Computed values

[N12] Cs2Rb6Te3Se [Fmm2]: electron band mass = 0.32 mₑ
[r2SCAN meta-GGA] SrSnTe₂ [#8]: volume per atom = 36.2 Å3/atom
[DFT (PBEsol)] IrCuZn4 [P4/mmm]: softest optical mode frequency at q = 0 (negative if unstable) = 43.57 1/cm, phonon-limited basal-plane resistivity at room temperature = 18.43 μΩ-cm, phonon-limited resistivity along the c axis at room temperature = 17.34 μΩ-cm, electron-phonon coupling constant λ = 0.564, electron MFP at room temperature = 7.078 nm
[HSE06+BSE] layered perovskite Rb₂MgF₄, ε = +3% along [100], all other strain components zero: binding energy of the lowest Q = 0 exciton = 1.579 eV, optical gap (lowest bright exciton) = 6.857 eV, refractive index n at 589 nm with electron-hole interaction = 1.498
[BLYP] Hf₂Zr₂Al₃ [#191]: volume per atom = 20.3 Å3/atom
[PET-MAD-S 1.6 (machine-learned potential)] W₃NbC₄ [#35]: bulk modulus K = 297 GPa
[r2SCAN meta-GGA] Ti₅NbC₃N₃ [#156]: calculated band gap = 0.00 eV
[r2SCAN meta-GGA] rhombohedral perovskite LaAlO₃, -1.5% isotropic strain within the (0001) plane (remark: without LO-TO splitting): maximum zone-center phonon frequency (no LO-TO splitting) = 799 1/cm
[DFT (PBEsol)] ordered Na₀.₅Li₀.₅AuF₄ [#12]: volume per atom = 14.4 Å3/atom
[LAK] MgCd4SeTe4 [Imm2] (remark: doubtful: it includes the strain energy of another functional's geometry): E_f = -0.74 eV/atom
[HISS+SOC] Pb₄SnTe₅ [#166]: calculated band gap = 0.20 eV; vs experimental value: Pb0.8Sn0.2Te (alloy, Fm-3m): band gap 0.21 eV (300 K, p-type, electrolyte contact, near-surface region, capacitance-voltage extrapolation)
[PET-OMat-S (machine-learned potential)] Al₇As₅Sb₂ [#160]: arithmetic mean of the Voigt and Reuss shear moduli = 35.17 GPa, E_Hill = 88.34 GPa, elastic stiffness c11 = 111.3 GPa, elastic stiffness c12 = 36.61 GPa, elastic stiffness c13 = 30.60 GPa, elastic stiffness c33 = 125.1 GPa
[BEEF-vdW] Ba₂Y₂O₅ [#12]: polycrystalline transverse sound velocity = 2.665 km/s, elastic-constant Debye temperature TD = 339.7 K
[DFT-LDA] SnSb2S2Te2 [R3m], +2.4% uniaxial strain along [1-100], other dimensions held: elastic strain energy = 4.305 meV atom⁻¹, uniaxial tensile stress (negative in compression) = 2.152 GPa
[SevenNet-l3i5 (machine-learned potential)] NaLuBi₂O₆ [#146]: E_f = -1.79 eV/atom
[r²SCAN+D3(BJ)] TiReS₃Se [#156]: electronic density of states near the Fermi level (within about 0.2 eV) = 0.514 states/eV per atom, spin polarization P close to the Fermi level = 63.88 %, highest spin magnetic moment among all atomic sites = 0.469 μ_B
[MN15-L] BaIrRhO₆ [#149], +0.5% axial strain in the [0001] direction: electronic density of states near the Fermi level (within about 0.2 eV) = 0.338 states/eV per atom
[HSE06 hybrid DFT] Lu2YBiO6 [R3], on the lattice of Lu2BiSbO6: calculated minimum vertical band gap = 4.618 eV
[vdW-DF-cx] Mg₄YSc₃Ir₂ [#38]: electronic density of states near the Fermi level (within about 0.2 eV) = 0.519 states/eV per atom
[DFT (PBEsol)] Ba2Ca4Se5S [C2]: volume per atom = 28.2 Å3/atom
[SevenNet-l3i5+D3(BJ) (machine-learned potential)] ordered Cs₀.₅K₀.₅GeF₃ [#6]: polycrystalline transverse sound velocity = 1.442 km/s, elastic-constant Debye temperature TD = 174.6 K
[MS-PBEl] BaLaAuGa [#216]: E_f = -0.50 eV/atom
[HSE06 hybrid DFT] In4NPAs2 [R3m] (remark: without LO-TO splitting): maximum zone-center phonon frequency (no LO-TO splitting) = 513 1/cm
[DFT-LDA] alpha-Cs₃Sb₂Cl₉ [#164]: calculated band gap = 1.95 eV; vs experimental value: optical gap 2.96 eV (powder, absorption edge)
[DFT (PBEsol)] HfGe [#63]: electron-phonon coupling constant λ = 0.264, electron MFP at room temperature = 10.46 nm
[DFT (PBEsol)] Ga2AlN3 [P3m1], +2% uniaxial strain along [0001]: elastic strain energy = 4.850 meV atom⁻¹, uniaxial tensile stress (negative in compression) = 7.406 GPa
[r2SCAN meta-GGA] Ta2Ni4Al3Ge3 [I4/mmm] (remark: without LO-TO splitting): maximum zone-center phonon frequency (no LO-TO splitting) = 329 1/cm
[rVV10] ScVO₂Cl₂ [#25]: volume per atom = 17.5 Å3/atom
[PET-MAD-S 1.6 (machine-learned potential)] ZnIn₂PbCl₆ [#146]: softest optical mode frequency at q = 0 (negative if unstable) = 17.71 1/cm
[DFT (PBEsol)] MnCd₃Se₄ [#111]: arithmetic mean of the Voigt and Reuss shear moduli = 14.86 GPa, E_Hill = 40.76 GPa, elastic stiffness c11 = 64.64 GPa, elastic stiffness c12 = 47.17 GPa, elastic stiffness c13 = 47.01 GPa, elastic stiffness c33 = 64.25 GPa
[DFT-LDA] GeSe₂O₆ [#14] (remark: doubtful: it includes the strain energy of another functional's geometry): E_f = -1.32 eV/atom
[HSE06+D3(BJ)] IF₃ [#36], under an applied pressure of 4 GPa: volume per atom = 15.1 Å3/atom